At the r2SCAN meta-GGA level, TiSi (Cmmm) (+1.5% uniaxial strain along [001]) (remark: without LO-TO splitting) shows a highest optical phonon frequency at Γ of 355 cm-1. At the SevenNet-0 (machine-learned potential) level, Zn3Sn3Se4Te2 (C2/m) (remark: without LO-TO splitting) shows a highest optical phonon frequency at Γ of 181 cm-1. According to PET-OMat-S (machine-learned potential), SrSn2Te3 (P-3m1) (remark: without LO-TO splitting) has a highest optical phonon frequency at Γ of 133 cm-1. At the EAM (force field) level, Fe3Co3Cu4 (P3m1) (remark: without LO-TO splitting) shows a highest optical phonon frequency at Γ of 300 cm-1. At the SevenNet-l3i5 (machine-learned potential) level, MnIr4Ge6 (I-42m) (remark: not the ground state; without LO-TO splitting) shows a highest optical phonon frequency at Γ of 300 cm-1. According to PET-OMat-S (machine-learned potential), Au2Ni3B2 (C2/m) (remark: without LO-TO splitting) has a highest optical phonon frequency at Γ of 520 cm-1. According to GFN1-xTB (tight binding), Cu7In (Fm-3m) (remark: without LO-TO splitting) has a highest optical phonon frequency at Γ of 197 cm-1. At the MACE-MPA-0 (machine-learned potential) level, Mo2IrGe2 (P4/mbm) (remark: without LO-TO splitting) shows a highest optical phonon frequency at Γ of 254 cm-1. According to SevenNet-0 (machine-learned potential), Mn4CrSi3 (I4/mcm) (remark: without LO-TO splitting) has a highest optical phonon frequency at Γ of 556 cm-1. At the DFT (PBEsol) level, V2AlN (P6_3/mmc) (remark: without LO-TO splitting) shows a highest optical phonon frequency at Γ of 631 cm-1. At the SevenNet-l3i5 (machine-learned potential) level, Ba4Hf3TiO12 (Amm2) (remark: without LO-TO splitting) shows a highest optical phonon frequency at Γ of 698 cm-1. According to DFT-LDA, zinc-blende HgSe (F-43m) (on the lattice of CdSe) (remark: without LO-TO splitting) has a highest optical phonon frequency at Γ of 144 cm-1. In the lab, unstrained HgSe (F-43m) shows a highest zone-centre phonon of 133 cm⁻¹ (90 K, Raman scattering).